DFT results

## rock-salt BaTe in Fm-3m
r2SCAN results
atomic volume: 44.0 Å3/atom
lab value: volume = 42.62 Å³/atom (diffraction)

## PbFCl-type ClLaO
HSE06+D3 results
atomic volume: 18.8 Å3/atom
lab value: volume = 19.46 Å³/atom (diffraction)

## HgIn2S4 thiospinel
BEEF-vdW results
atomic volume: 24.5 Å3/atom
lab value: volume = 22.57 Å³/atom (diffraction)

## cubic CoSe2
rev-vdW-DF2 results
atomic volume: 16.3 Å3/atom
lab value: volume = 16.76 Å³/atom (diffraction)

## B6Ca10Ge16O51 in Pba2
PBEsol results
atomic volume: 11.3 Å3/atom

## α-quartz GeO2 in P3121
rVV10 results
atomic volume: 13.8 Å3/atom
lab value: volume = 13.53 Å³/atom (diffraction)

## BrCdHgS in Cmmm
HSE06 results
atomic volume: 28.6 Å3/atom

## β-FeB in Pnma
vdW-DF2 results
atomic volume: 8.3 Å3/atom
lab value: volume = 8.23 Å³/atom (300 K, diffraction)

## rock-salt BrRb in Fm-3m
HSE06+D3 results
atomic volume: 39.1 Å3/atom
lab value: volume = 40.65 Å³/atom (diffraction)

## grossite Al4CaO7
MS2 results
atomic volume: 12.4 Å3/atom
lab value: volume = 12.32 Å³/atom (diffraction)

## Ge3Ti5 in P63/mcm
BLYP results
atomic volume: 16.9 Å3/atom
lab value: volume = 16.06 Å³/atom (diffraction)

## Bi4O3(BO3)2 in P21/c
B3LYP results
atomic volume: 14.4 Å3/atom
lab value: volume = 13.55 Å³/atom (diffraction)

## BaY2ZnO5 in Pnma
revPBE results
atomic volume: 14.4 Å3/atom
lab value: volume = 13.81 Å³/atom (diffraction)

## T′-CuNd2O4 in I4/mmm
PBEsol results
atomic volume: 13.4 Å3/atom
lab value: volume = 13.53 Å³/atom (diffraction)

## marcasite-type P2Ru in Pnnm
LAK results
atomic volume: 14.9 Å3/atom
lab value: volume = 14.42 Å³/atom (diffraction)

## sillenite-type Bi12GeO20
r2SCAN0 results
atomic volume: 15.8 Å3/atom
lab value: volume = 15.82 Å³/atom (diffraction)